Computed values

C14 Cr2Ti was studied in vdW-DF-cx, where its m_spin(Ti) equals 0.00 μB and its m_spin(Cr) equals 0.00 μB. Within r2SCAN, harmonic, ErPO4 in I41/amd is found to have a highest Γ phonon frequency (with NAC) of 1192 cm^-1. antifluorite Na2Te was studied in HSE06, where its V/N equals 32 Å^3/atom. As measured, it has a volume of 32.60 Å³/atom (diffraction). Hg3Se4Tl2 in C2/c (on the r2SCAN+rVV10 structure) was studied in G₀W₀@r2SCAN, where its calculated energy gap equals 1.9 eV. In experiments on it, the optical gap is 1.57 eV (at an unstated temperature). PbAlO(BO3) in Pnma was studied in revPBE, where its C33 equals 113 GPa, its C44 equals 67.6 GPa and its C66 equals 48.5 GPa. Within r2SCANh, RuB2-type B2Os is found to have a ΔEf of -0.3 eV per atom. Within r2SCAN+D4, C15 Al2Ca is found to have an isotropic shear modulus of 46.7 GPa, a polycrystalline elastic modulus E of 112 GPa, an isotropic Poisson's ratio of 0.199, a C11 of 126 GPa, a C12 of 30.2 GPa and a C13 of 30.2 GPa. In experiments on Al2Ca (Fd-3m), the Young's modulus is 85.5 GPa (nanoindentation) and the C11 is 97 GPa. InNaTe2 in I4/mcm was studied in AM05, where its calculated direct band gap equals 0.78 eV. Within PBEsol, Cs2CuNbSe4 in Fddd is found to have a lattice parameter a of 5.719 Å, a length of lattice vector b of 14.459 Å and a c of 25.162 Å. In experiments on it, a = 5.804, b = 14.486, c = 25.418 Å (293 K, diffraction, on the paper's own axes). Within vdW-DF-cx, NiO4W in P2/c is found to have a m_spin(Ni) of 1.45 μB. Experimentally, it has an ordered moment of 2.25 μB (for Ni, by neutron diffraction, on a single crystal). Al4B14Ba6O33 in P-1 was studied in SCAN, where its ΔEf equals -3.0 eV per atom. Within r2SCAN, Bi2Cl3Cs3I6 in P-3m1 is found to have a V/N of 44 Å^3/atom. Within vdW-DF2, Heusler MnRu2Si in Fm-3m is found to have a m_spin(Mn) of 2.98 μB. orthorhombic Sb2Se3 in Pnma was studied in revPBE (remark: it relaxed far from the starting structure), where its ΔEf equals -0.2 eV per atom. When it is measured, the formation enthalpy is -127.7 kJ/mol (298 K). Within BLYP, sursassite (Al3H3Mn2O14Si3) is found to have a C33 of 238 GPa, a C44 of 44.4 GPa and a C66 of 81.7 GPa. CsGeSe4Sm in P212121 was studied in r2SCAN0 (remark: 4f levels left out), where its calculated energy gap equals 3.6 eV. Experiment gives it a band gap of 2.2 eV. CeO4P in P21/c was studied in HSEsol, where its C33 equals 196 GPa, its C44 equals 54.1 GPa and its C66 equals 49.7 GPa. Within vdW-DF3-opt2, full-Heusler Fe2MnSi is found to have a V/N of 11 Å^3/atom. When Fe2MnSi (Fm-3m) is measured, the volume is 10.92 Å³/atom (diffraction). Within r2SCAN+D3, tetragonal BiOCl in P4/nmm is found to have a ΔEf of -1.5 eV per atom. In experiments on it, the formation enthalpy is -365.3 kJ/mol (E0_1 type, 298 K). Within PBE, Nb2CAs MAX phase in P63/mmc is found to have a bulk modulus B of 206 GPa. In the lab, it shows a bulk modulus of 224 GPa (MAX phase). YAG (Al5O12Y3) was studied in RPBE, where its lattice parameter a equals 12.210 Å. When it is measured, a = 12 Å (cubic). cubic perovskite Cl3CsSn (on the r2SCAN+rVV10 structure) was studied in HISS, where its calculated direct band gap equals 1.34 eV. Experiment gives it a band gap of 2.83 eV (cubic perovskite, powder, 300 K, UV-visible diffuse reflectance). B20 CrSi was studied in HSE06+D3, where its m_spin(Cr) equals 2.82 μB. Within MACE-MPA-0 (a learned potential that was trained on PBE), at its own relaxed structure and not DFT's, gamma-InSe is found to have a ΔEf of -0.5 eV per atom. When InSe (R3m) is measured, the formation enthalpy is -118 kJ/mol (rhombohedral, 298 K).